Calculated properties

scandium monogermanide (ScGe) (Cmcm, orthorhombic) | HSEsol | atomic volume 18.5 A^3/atom
Pb₂Fe (Fmmm, orthorhombic) | LDA (remark: doubtful: it includes the strain energy of another functional's geometry) | formation enthalpy 0.29 eV atom⁻¹
CuCaO₂ (P4/mmm, tetragonal), +1.5% uniaxial strain along [110], other dimensions held | HSE06 | D(E) averaged from about 0.2 eV below to about 0.2 eV above E_F 0.142 states/eV per atom | strain energy per atom 2.995 meV/atom | uniaxial stress σ (positive in tension) 5.391 GPa
Ca3Ag2Ga (Cmmm) | r²SCAN | D(E) averaged from about 0.2 eV below to about 0.2 eV above E_F 0.511 states/eV per atom | Drude plasma energy ħω_p averaged over directions 4.395 eV | orientationally averaged ρλ figure of merit 17.55 10⁻¹⁶ Ω m²
NaLiCdO2 (P3m1), +3% biaxial strain in the (11-20) plane, other dimensions held | AM05 | strain energy per atom 10.04 meV/atom | average in-plane stress (tensile positive) 3.880 GPa
Ag₄Au (I4/m, tetragonal), at 2.5 GPa | EAM (force field) | atomic volume 16.5 A^3/atom
Be3ZnSeTe3 (Pm) | PBEsol | formation enthalpy -0.42 eV atom⁻¹
orthorhombic nickel germanide, -3% uniaxial strain along [010] | r²SCAN | unit-cell edge length a 5.378 Å | unit-cell edge length b 3.361 Å | c 5.852 Å | crystallographic density D_x 8.247 g cm⁻³ | avg. NN distance r_NN 2.326 Å | shortest Ni–neighbor distance in the first coordination shell 2.326 Å; vs experiment: NiGe (Pnma): a = 5.4, b = 3.45, c = 5.85 Å (powder, X-ray diffraction, on the paper's own axes)
NiLaAs (I4₁md, tetragonal) | HSE06 | atomic volume 20.4 A^3/atom
PbCrS₂ (R3̄m, rhombohedral) | r²SCAN | calculated VBM–CBM gap 0.00 eV
FeNaO₃ (R3̄c, rhombohedral), on the lattice of NaRuO3 | LDA | calculated VBM–CBM gap 0.00 eV
magnesium cyanamide (MgCN₂) (R3̄m, rhombohedral), -1% biaxial strain in the (11-20) plane | r²SCAN (remark: without LO-TO splitting) | highest phonon wavenumber at q = 0 (without LO–TO splitting) 2192 cm-1
Ba3Sb2O8 (R-3m), +1.2% biaxial strain in the (0001) plane | PBEsol | lowest zone-center optical phonon frequency (negative if imaginary) -62.45 cm-1
Au₂Sr₄AsP (P2/m, monoclinic) | PBEsol | formation enthalpy -0.84 eV atom⁻¹
SnCdAu₂S₃Te (Cm, monoclinic) | WC | D(E) averaged from about 0.2 eV below to about 0.2 eV above E_F 0.094 states/eV per atom
AlRuMn (P4/nmm, tetragonal) | LDA | calculated VBM–CBM gap 0.00 eV
CaBeSi2As4 (I-4) | PBEsol | Θ_D (elastic) 175.2 K
Cu4ZnAl (C2/m), +0.75% biaxial strain in the (100) plane | PBEsol | unit-cell edge length a 8.233 Å | unit-cell edge length b 3.504 Å | c 5.371 Å | crystallographic density D_x 7.858 g cm⁻³ | avg. NN distance r_NN 2.554 Å | shortest Zn–neighbor distance in the first coordination shell 2.558 Å
Cd₃HgS₂Se₂ (Pmm2, orthorhombic) | MACE-MPA-0 (machine-learned potential) | atomic volume 28.4 A^3/atom
BaSrAu4Ag2Zn4 (C2/m), at 1.5 GPa | PBEsol (remark: without LO-TO splitting) | highest phonon wavenumber at q = 0 (without LO–TO splitting) 189 cm-1
Sr₂SCl₂ (R3̄m, rhombohedral) | HSE06+D3 | lowest zone-center optical phonon frequency (negative if imaginary) 68.25 cm-1
Hf2ZrSnSe8 (P3m1) | rVV10 | formation enthalpy -1.04 eV atom⁻¹
Sr₂AsBr (R3̄m, rhombohedral), +3.6% biaxial strain in the (0001) plane, other dimensions held | mBEEF | strain energy per atom 18.96 meV/atom | average in-plane stress (tensile positive) 2.522 GPa
Zn₃PtMg₃Ge₂ (P6̄2m, hexagonal) | PET-OMAD-S (machine-learned potential) | formation enthalpy -0.30 eV atom⁻¹